{"compound": "Be5Sc", "space_group": "P6/mmm", "method": "r²SCAN", "lattice constant a [Å]": 4.537, "lattice constant c [Å]": 3.513, "density [g/cm³]": 2.387, "mean distance to the nearest neighbour [Å]": 2.262, "shortest distance from Be to its first shell of neighbours [Å]": 2.191, "longest distance from Be to its first shell of neighbours [Å]": 2.269, "observed": "a = 4.55, c = 3.5 Å (CaCu5 type), density = 2.381 g/cm³ (X-ray density)"}
{"compound": "GeBi2SeTe3", "space_group": "Imm2", "method": "PET-OMAD-S (machine-learned potential)", "energy of formation [eV/atom]": -0.11}
{"compound": "ordered Sn0.25Ge0.75S", "space_group": "Pm", "method": "rev-vdW-DF2", "hole mass (harmonic mean over directions) [m_e]": 0.440}
{"compound": "Sr2ZrSnO6", "space_group": "I4/m", "system": "+0.75% biaxial strain in the (001) plane", "method": "GGA-PBEsol", "mean electron mass [m_e]": 0.51}
{"compound": "TiBrCl", "space_group": "Fddd", "method": "GGA-PBE", "remark": "doubtful", "mean electron mass [m_e]": 1.69}
{"compound": "Fe", "space_group": "Fm-3m", "method": "GGA-PBEsol", "remark": "doubtful", "volume [Å³/atom]": 9.8, "observed": "Fe (Im-3m): volume = 11.78 Å³/atom (diffraction)"}
{"compound": "ordered TiS1.5Se0.5", "space_group": "P3m1", "system": "+1.5% biaxial strain in the (0001) plane, other dimensions held", "method": "LDA", "remark": "doubtful", "density of states within about 0.2 eV of the Fermi level [states/eV per atom]": 0.199}
{"compound": "W2TaReS8 (tungsten tantalum rhenium sulfide)", "space_group": "P-6m2", "method": "LDA", "volume [Å³/atom]": 17.3}
{"compound": "Ca2OsO4 (calcium osmium oxide)", "space_group": "Cmce", "method": "MACE-MPA-0 (machine-learned potential)", "volume [Å³/atom]": 12.8}
{"compound": "antifluorite Li2Te", "space_group": "Fm-3m", "method": "GGA-PBE", "elastic constant C44 [GPa]": 20.93, "Poisson's ratio (Hill average)": 0.213, "longitudinal speed of sound in a polycrystal [km/s]": 3.874, "transverse speed of sound in a polycrystal [km/s]": 2.340, "elastic Debye temperature [K]": 270.6}
{"compound": "K6Si2O7", "space_group": "P2_1/c", "method": "r²SCAN", "lattice constant a [Å]": 6.442, "lattice constant b [Å]": 8.878, "lattice constant c [Å]": 10.86, "density [g/cm³]": 2.625, "mean distance to the nearest neighbour [Å]": 2.059, "β of the conventional cell [°]": 124.9}
{"compound": "GeO2", "space_group": "Pa-3", "system": "at 12 GPa", "method": "rigid-ion Morse (force field)", "lowest optical phonon at the zone centre (negative if imaginary) [cm⁻¹]": 190.0}